DFT results

DFT-PBE run on cubic AgMoO₃ (space group No. 221), at the lattice parameters of AgNbO₃ finished: net magnetization = 0.06 μB/atom
DFT-PBE run on B2 CuZr finished: heat of formation = -0.11 eV per atom
PET-OMat-S (machine-learned potential) run on Sn3CGe2 (space group I-4m2) finished: volume = 25.0 Å3/atom
DFT (LDA) run on monoclinic HfPtSe₄ (space group No. 10) (remark: doubtful: it includes the strain energy of another functional's geometry) finished: heat of formation = -0.77 eV per atom
DFT-r2SCAN run on rhombohedral ordered PbZr₀.₅Ti₀.₅O₃ (space group No. 160), ε_biax = -1% in the (0001) plane finished: lattice strain Δd/d_0 of the (0001) planes = 0.727 %
DFT-PBEsol run on orthorhombic calcium orthostannate (space group No. 55) finished: a-axis length = 5.739 Å, b = 9.678 Å, c-axis lattice parameter = 3.270 Å, crystal density = 4.807 g/cm³, mean nearest-neighbour (NN) spacing = 2.158 Å, min. Ca–1NN distance = 2.347 Å [measured: a = 5.75, b = 9.699, c = 3.266 Å (orthorhombic Pb2PtO4-type, powder XRD, on the paper's own axes)]
DFT-PBEsol run on tetragonal ordered InP₀.₅As₀.₅ (space group No. 115) (remark: without LO-TO splitting) finished: highest optical phonon frequency at Γ = 299 cm^-1
MACE-MPA-0 (machine-learned potential) run on ErPtBi (space group F-43m) finished: volume = 24.9 Å3/atom
DFT-PBEsol run on Hf5GaSn3 (space group P63/mcm), -0.5% uniaxial strain along [1-100] finished: a-axis length = 8.509 Å, c-axis lattice parameter = 5.760 Å, crystal density = 12.08 g/cm³, mean nearest-neighbour (NN) spacing = 2.814 Å, min. Sn–1NN distance = 2.926 Å, maximum first-shell Sn–neighbour separation r_max = 3.621 Å [measured: unstrained Hf5GaSn3 (P63/mcm): a = 8.556, c = 5.786 Å (single crystal, single-crystal X-ray diffraction)]
SevenNet-l3i5 (machine-learned potential) run on rhombohedral LaBiAl₂O₆ (space group No. 155) finished: softest optical mode frequency at q = 0 (negative if unstable) = -89.27 cm^-1
DFT-PBE run on HfVN2 (space group P4/mmm) (remark: doubtful: it includes the strain energy of another functional's geometry) finished: heat of formation = -1.29 eV per atom
DFT-PBEsol run on tetragonal lutetium niobate (space group No. 141) finished: crystal density = 6.728 g/cm³, mean nearest-neighbour (NN) spacing = 1.898 Å, a-axis length = 7.079 Å, c-axis lattice parameter = 6.537 Å, ⟨d_NN⟩ (Nb site, 4-fold coordination) = 1.839 Å